DFT results

Hf3Fe8Ga (No. 8), Vac_{Hf} (q = 0) center (next to 12 Fe, 3 Ga and 1 Hf), 36-atom cell, from the pure elements; GGA-PBEsol; defect formation energy: 4.27 eV
lanthanum tantalate (No. 36), Bi_{Ta} center, 1 in 4; vdW-DF2; computed width of the largest electronic gap close to EF: 2.504 eV; computed HOMO-LUMO energy gap ΔEHL: 2.504 eV
AgPd3Au2Sn8 (No. 6); HSE (remark: doubtful: it includes the strain energy of another functional's geometry); excess enthalpy over a mechanical mixture of R-3m Pd2AuSn4 and R-3m Ag2AuSn4: 7.186 meV atom⁻¹
AgAl4 (No. 139), Li_{Ag} center, 1 in 5; vdW-DF2; substitutional energy: -0.90 eV
Sc2Ru3Al (No. 65); PET-OMat-S (machine-learned potential); E_f: -0.53 eV atom⁻¹
FeNi2 (No. 189); MS-PBEl; net spin moment: 1.35 μ_B/atom [experiment: FeNi2 (alloy, Fm-3m): saturation moment per atom 1.444 μB (2 K, SQUID)]
BaCaZn2Ga2 (P-3m1), Al substituting for Ga, 1 in 8; vdW-DF-cx; density of electronic states g(E) within roughly 0.4 eV on either side of the Fermi level: 0.534 states/eV per atom
1T-platinum diselenide, sheet, 4 layers; rev-vdW-DF2; WF: 5.00 eV
Ti5Rh (No. 123), W_{Ti} center (next to 1 Rh and 12 Ti), 1 in 20; PET-OMat-S (machine-learned potential); substitutional energy: 0.11 eV
ScAuIn5 (P4/mmm), neutral In vacancy (12-fold site), 28-atom cell, from the pure elements; HSE (remark: doubtful: it includes the strain energy of another functional's geometry); defect formation energy: -0.01 eV
Co4Ni3 (No. 71), (100) facet, 6.1 Å film; vdW-DF2; WF: 4.85 eV
Hf2Co5B4 (No. 69), Mn_{Co} center (site 1 of 3), 1 in 15; GGA-PBEsol; substitutional energy: 0.40 eV
Pb2TiSnO6 (I4mm); TPSS; reciprocal of the direction-averaged inverse hole effective mass: 0.618 mₑ
TiTaAl (No. 194), (10-10) facet, 11.8 Å film; r2SCAN+rVV10; WF: 4.00 eV
Ni10HgAu (C2/m); AM05; net spin moment: 0.40 μ_B/atom
Ag2Zn2TeO6 (No. 12), (010) facet, 13.8 Å film; r2SCAN+D3(BJ); ionisation energy: 5.25 eV
antifluorite lithium oxide, Ni_{Li} center, 1 in 32; r²SCAN; total spin moment per cell: 1 Bohr magnetons; maximum atom-resolved spin moment: 0.920 Bohr magnetons
Sc3Ru4Si (P4/mmm), neutral Ru-on-Si antisite, 32-atom cell, from the pure elements; PET-OMAD-S (machine-learned potential); defect formation energy: 2.48 eV
niobium, Pt_{Nb} center, 1 in 32; GGA-PBEsol; substitutional energy: -1.80 eV
CaScTiPt2 (I-4m2), (100) surface, 13.1 Å film; SevenNet-0 (machine-learned potential); surface energy γ: 0.86 J m⁻²
Sc4Sb3Se (No. 65), H_{i} (q = 0) center, 32-atom cell; r²SCAN; density of electronic states g(E) within roughly 0.4 eV on either side of the Fermi level: 0.294 states/eV per atom
stannite Cu2ZnGeS4 (I-42m), Bi substituting for Zn, 1 in 4; r2SCAN+SOC (remark: doubtful: it includes the strain energy of another functional's geometry); substitutional energy: 3.48 eV
Hf2TaC2N (No. 156), (11-20) facet, 6.4 Å film; r2SCAN+SOC; WF: 3.53 eV
HfTiGe (No. 157), Vac_{Ge} (q = 0) center (next to 3 Hf and 6 Ti), 27-atom cell; rev-vdW-DF2; density of electronic states g(E) within roughly 0.4 eV on either side of the Fermi level: 0.754 states/eV per atom
Y5As3 (No. 193), Hf_{Y} center (15-fold site), 1 in 20; GGA-PBEsol; substitutional energy: 1.05 eV
Fe2PdB2 (No. 127); HSE; E_f: -0.07 eV atom⁻¹
CrCo3 (No. 139), (100) facet, 3.5 Å film; r²SCAN; net spin moment: 2.53 μ_B/atom
BaMgO2 (No. 129), H_{O} center (6-fold site), 1 in 16; CAM-B3LYP (remark: doubtful: the cell isn't fully relaxed); computed width of the largest electronic gap close to EF: 4.984 eV; computed HOMO-LUMO energy gap ΔEHL: 0.000 eV; total spin moment per cell: 0.500 Bohr magnetons; maximum atom-resolved spin moment: 0.024 Bohr magnetons
Nb3Ir4Zn (No. 123), Rh_{Ir} center (next to 4 Ir and 8 Nb), 1 in 16; GGA-PBEsol; substitutional energy: 0.16 eV
ZrAu2Ga (No. 225), (110) facet, 9.3 Å film; TASK; WF: 4.27 eV
tin selenide (No. 87), (100) facet, 11.4 Å film; HSE; ionisation energy: 5.40 eV [experiment: SnSe (orthorhombic (GeS-type, Pnma)): ionisation energy 4.92 eV ((100) face, XPS secondary cut-off)]
NbSn2PtSe8 (No. 10); HSE06+D3(BJ) (remark: doubtful: it includes the strain energy of another functional's geometry); E_f: -0.47 eV atom⁻¹